Simulation summary

We ran r2SCAN meta-GGA on Mg5Li (P-62m) and found that its volume is 22.0 Å³ per atom.
When Sr2CrO2Cl2 (I4/mmm) is calculated with DFT (PBEsol) (remark: not the ground state), the volume is 17.6 Å³ per atom.
We ran MACE-MPA-0 (machine-learned potential) on PbSn4Te5 (R-3m) and found that its volume is 33.3 Å³ per atom.
When CsAgBr2 (Cmcm) is measured, the volume is 33.86 Å³/atom (diffraction). We ran DFT (PBEsol) on CsAgBr2 (P4/mmm) and found that its volume is 35.0 Å³ per atom.
Experimentally, Bi2O2Se (I4/mmm) has a volume of 18.49 Å³/atom (diffraction). We ran SCAN on Bi2O2Se (I4/mmm) and found that its volume is 18.5 Å³ per atom.
When CdHgZn2S4 (I-4) is calculated with Stillinger-Weber (force field), the volume is 22.3 Å³ per atom.
We ran MACE-MPA-0 (machine-learned potential) on CoPt7 (I4/mmm) and found that its volume is 15.2 Å³ per atom.
When CdS (P63mc) is measured, the volume is 25.12 Å³/atom (diffraction). When wurtzite CdS (P63mc) is calculated with r2SCAN meta-GGA, the volume is 25.4 Å³ per atom.